DFT results

TaFeGa$_5$ (P4/mmm); DFT (r2SCAN); volume per atom 15.1 Å³ per atom
La2Hf2O7 (P21); DFT (r2SCAN); volume per atom 14.2 Å³ per atom
gamma-MnS, under 2 GPa; DFT (PBEsol) (remark: not the ground state); volume per atom 20.4 Å³ per atom [measured: MnS (F-43m) at ambient pressure: volume = 21.95 Å³/atom (diffraction)]
V$_2$CoNi$_2$Si$_4$ (P3m1); vdW-DF-cx; volume per atom 13.3 Å³ per atom
Hf$_2$Fe$_2$Zn (Immm); DFT (r2SCAN); volume per atom 15.4 Å³ per atom
TiS$_2$ (Pa-3); rev-vdW-DF2; volume per atom 17.8 Å³ per atom [measured: TiS2 (C2/m): volume = 39.12 Å³/atom (diffraction)]
wurtzite ZnSe, initial structure: wurtzite; SevenNet-l3i5 (machine-learned potential); volume per atom 23.7 Å³ per atom [measured: volume = 22.39 Å³/atom (diffraction)]
TaTi2O6 (P-31c); DFT (r2SCAN); volume per atom 10.8 Å³ per atom
MgCd6S7 (R3m); DFT (r2SCAN); volume per atom 25.0 Å³ per atom
LiBrF$_6$ (R-3m); DFT-LDA; volume per atom 13.8 Å³ per atom
MnCrP2 (P63/mmc); DFT (r2SCAN) (remark: doubtful); volume per atom 12.6 Å³ per atom
Zn$_4$Cu$_3$ (I4/mmm); hybrid DFT (HSE06) (remark: doubtful: it relaxed to a cell whose proportions differ from the given one's by over 8%); volume per atom 13.4 Å³ per atom
Pd6CoAl2 (Fmmm), +2% biaxial strain in the (001) plane; DFT (PBEsol); volume per atom 14.0 Å³ per atom
TaRuNiPt (Pmmm); DFT (PBEsol); volume per atom 13.9 Å³ per atom
WAg$_2$Ni$_2$ (C2/m), under biaxial strain of -3% in the (001) plane; DFT (PBEsol); volume per atom 13.8 Å³ per atom
orthorhombic Cu$_3$Ge; DFT (r2SCAN); volume per atom 12.4 Å³ per atom
La$_4$SnPbO$_{10}$ (P2/m); r2SCAN+rVV10; volume per atom 13.8 Å³ per atom
K$_4$NiPtSe$_4$ (Cm); SevenNet-l3i5 (machine-learned potential); volume per atom 28.1 Å³ per atom
Ga$_3$AlPAs$_3$ (Pmm2); GFN1-xTB (tight binding); volume per atom 23.1 Å³ per atom
WMnFeGa (P4$_2$22); DFT (r2SCAN); volume per atom 12.5 Å³ per atom
SnGeSeTe (R3m), ε_[0001] = +1%, uniaxial; DFT-LDA; volume per atom 26.0 Å³ per atom
Au9CuAg2 (Cmmm), at 8 GPa; hybrid DFT (HSE06); volume per atom 16.3 Å³ per atom
antiperovskite Ca3SnO (Pm-3m), at 0.5 GPa; DFT (PBEsol); volume per atom 21.6 Å³ per atom [measured: Ca3SnO (Pm-3m) at ambient pressure: volume = 22.59 Å³/atom (diffraction)]
BaCdBiF (P4/nmm); B3PW91; volume per atom 27.4 Å³ per atom
BiTe (Fm-3m); hybrid DFT (HSE06); volume per atom 33.1 Å³ per atom [measured: volume = 33.85 Å³/atom (diffraction)]
γ''-NbNi3 (I4/mmm), -1% uniaxial strain along [001]; DFT (r2SCAN); volume per atom 12.0 Å³ per atom [measured: unstrained NbNi3 (I4/mmm): volume = 12.14 Å³/atom (diffraction)]
Pt$_2$Te (P6$_3$/mmc); SevenNet-l3i5 (machine-learned potential); volume per atom 20.2 Å³ per atom
LaAg3Al2 (P6/mmm); vdW-DF-cx; volume per atom 20.1 Å³ per atom [measured: volume = 20.21 Å³/atom (diffraction)]
Ti$_4$Mn$_3$Pd (P4/mmm), ε_[110] = -1.6%, uniaxial; DFT (r2SCAN) (remark: doubtful); volume per atom 14.0 Å³ per atom
Al$_7$PSb$_6$ (I-4m2), ε_[100] = +1.5%, uniaxial; hybrid DFT (HSE06); volume per atom 28.1 Å³ per atom
C$_2$Cl$_4$N$_3$P (Cmcm); r2SCAN+D3(BJ); volume per atom 19.3 Å³ per atom
Ti$_3$Cu$_4$ (I4/mmm), ε_[110] = -0.75%, uniaxial; DFT (PBEsol); volume per atom 13.4 Å³ per atom [measured: unstrained Ti3Cu4 (I4/mmm): volume = 13.86 Å³/atom (diffraction)]